- TiSnSe4 (Imma): DFT (r2SCAN) cell length a 7.263 angstrom, cell parameter along the b axis 7.732 angstrom, cell length c 10.81 angstrom, ρ_calc 5.280 g/cc, mean distance to the closest neighbouring atom 2.606 angstrom
- In5As4Sb (I-4m2): DFT-PBEsol cell length a 4.374 angstrom, cell length c 30.75 angstrom, ρ_calc 5.620 g/cc, mean distance to the closest neighbouring atom 2.661 angstrom, min. Sb–1NN distance 2.777 angstrom, maximum distance from Sb to its first-shell neighbors 2.777 angstrom
- MoGeSi (I4mm), biaxially strained by +1% in the (001) plane: DFT-PBEsol cell length a 3.278 angstrom, cell length c 7.980 angstrom, ρ_calc 7.616 g/cc, mean distance to the closest neighbouring atom 2.618 angstrom, min. Si–1NN distance 2.606 angstrom, maximum distance from Si to its first-shell neighbors 2.722 angstrom
- t-Te, [1-100] axis strained uniaxially by +1.5%: DFT-PBEsol cell length a 4.364 angstrom, cell length c 5.927 angstrom, ρ_calc 6.561 g/cc, mean distance to the closest neighbouring atom 2.905 angstrom, min. Te–1NN distance 2.904 angstrom, maximum distance from Te to its first-shell neighbors 2.908 angstrom; vs lab value: unstrained Te (hexagonal-rhombohedral, metallic, P3121): density 6.24 g/cm³; unstrained Te (trigonal chain structure, P3121): a = 4.451, c = 5.926 Å (x-ray diffraction)
- Sn2Ge2SSe3 (Pm), -2% biaxial strain in the (001) plane: r2SCAN+rVV10 cell length a 4.480 angstrom, cell parameter along the b axis 3.835 angstrom, cell length c 11.28 angstrom, ρ_calc 5.586 g/cc, mean distance to the closest neighbouring atom 2.573 angstrom, min. Se–1NN distance 2.565 angstrom
- MnNiP (P-62m), biaxially strained by -3.6% in the (0001) plane: DFT (LDA) cell length a 5.516 angstrom, cell length c 3.477 angstrom, ρ_calc 7.863 g/cc, mean distance to the closest neighbouring atom 2.173 angstrom, min. Mn–1NN distance 2.280 angstrom, maximum distance from Mn to its first-shell neighbors 2.643 angstrom
- Sr2HfFeO6 (Fm-3m), ferromagnetic configuration: DFT-PBE cell length a 7.908 angstrom, ρ_calc 6.791 g/cc, mean distance to the closest neighbouring atom 2.091 angstrom
- Cs2AgBiCl6 (Fm-3m), at 4 GPa: DFT-PBEsol cell length a 10.33 angstrom, ρ_calc 4.794 g/cc, mean distance to the closest neighbouring atom 2.765 angstrom, avg. NN distance at the Ag site (6 neighbors) 2.530 angstrom; vs lab value: Cs2AgBiCl6 (Fm-3m) at ambient pressure: a = 10.775 Å (powder X-ray diffraction at room temperature)
- rock-salt SmO: DFT-PBEsol cell length a 4.944 angstrom, ρ_calc 9.146 g/cc, mean distance to the closest neighbouring atom 2.472 angstrom; vs lab value: a = 4.988 Å (diffraction)
- TlNiTi3O8 (Cm): PBE+U cell length a 12.52 angstrom, cell parameter along the b axis 3.888 angstrom, cell length c 6.599 angstrom, β (conventional cell) 107.7 degrees
- TaWCN (Pmm2), [001] axis strained uniaxially by +1.5%: DFT-PBE cell length a 2.865 angstrom, cell parameter along the b axis 2.941 angstrom, cell length c 5.175 angstrom, ρ_calc 14.88 g/cc, mean distance to the closest neighbouring atom 2.210 angstrom, min. Ta–1NN distance 2.247 angstrom
- InGaAlN3 (P3m1): DFT-PBEsol cell length a 3.266 angstrom, cell length c 16.08 angstrom, ρ_calc 5.668 g/cc, mean distance to the closest neighbouring atom 1.947 angstrom